Crystal & Space group & Method & Bulk modulus [GPa] & observed \\
\hline
hexagonal BeTi₂O₃ & P6̄2m & r²SCAN+U & 175 & - \\
Pb9Mn3O16 & P-4n2 & r2SCAN & 65 & - \\
KF & P63/mmc & r2SCAN & 35 & KF (rocksalt, Fm-3m): bulk modulus = 31 GPa (adiabatic) \\
trigonal YPtAsO₆ & P312 & r2SCAN & 178 & - \\
orthorhombic Hf₂BeB₃ & Pmm2 & r2SCAN & 221 & - \\
monoclinic Ca₂CuNi₂V₃O₁₂ & P2₁/c & r²SCAN+U & 101 & - \\
tetragonal Ta₄NiAl & I422 & r2SCAN & 206 & - \\
trigonal Mg₈Cd₂SeS₉ & P3m1 & r2SCAN & 58 & - \\
orthorhombic NbCuGaAl & Pmmm & r2SCAN & 151 & - \\
Sn2O & Imma & r2SCAN & 22 & - \\
NiCu3Zn2 & P4/mmm & r2SCAN & 154 & - \\
orthorhombic Li₂PbSe₃ & Cmc2₁ & r²SCAN+rVV10 & 28 & - \\
cubic Be₄B₆O₁₂Se & I4̄3m & r2SCAN & 204 & - \\
rhombohedral Ba₃(AsO₄)₂ & R3̄m & r2SCAN & 78 & - \\
K2Ti4O9 & C2/m & r²SCAN+U & 77 & - \\
EuTiO3 & Pm-3m & r2SCAN & 196 & bulk modulus = 180.9 GPa (cubic perovskite, powder, 300 K, high-pressure x-ray diffraction) \\